Simulation summary

formula & space group & measured & functional & remark & result \\
\hline
boron phosphide (BP) & P6$_{3}$mc & - & DFT-PBE & - & magnetization M 0.0 μB per atom \\
CuMnP2O7 & C2 & - & r2SCAN+U & - & largest atomic magnetic moment 4.10 Bohr magnetons; saturation magnetisation μ_0M_s 0.00 T; energy advantage of parallel spin alignment over the best alternative arrangement -28 meV per magnetic atom \\
Fe1 Mo1 O5 & Cm & - & DFT-r2SCAN & - & theoretical minimum direct band gap 2.14 eV \\
Be2 Mg1 N2 & P-3m1 & - & DFT-PBE & - & B$_{0}$ 184 GPa \\
antiperovskite tetramanganese nitride & - & volume = 11.57 Å³/atom (diffraction) & DFT-r2SCAN & - & cell volume per atom 13 A^3/atom \\
Au1 O1 Sc3 & Pm-3m & - & DFT-PBE & - & cell volume per atom 17 A^3/atom \\
As1 Be1 Ga1 Te1 & R3m & - & DFT-HSE06 & - & theoretical E$_{g}$ 1.7 eV \\
O4 Os1 Rb2 & I4/mmm & - & r2SCAN+rVV10 & the magnetic order is undecided & magnetization M 0.2 μB per atom \\
mercury indium sulfide (HgIn$_{2}$S$_{4}$) & Fd-3m & - & DFT-PBE & - & E$_{f}$ -0.5 eV/atom \\
Cd1 Hg1 S2 & P3m1 & - & DFT-r2SCAN & - & E$_{f}$ -0.5 eV/atom \\
Ba1 Mn1 P2 & Amm2 & - & DFT-r2SCAN & - & E$_{f}$ -1.0 eV/atom \\
silver fluoride (AgF) & P6$_{3}$/mmc & AgF (Fm-3m): smallest direct gap = 4.63 eV (single crystal, direct transition at zone centre) & DFT-HSE06 & - & theoretical minimum direct band gap 2.11 eV \\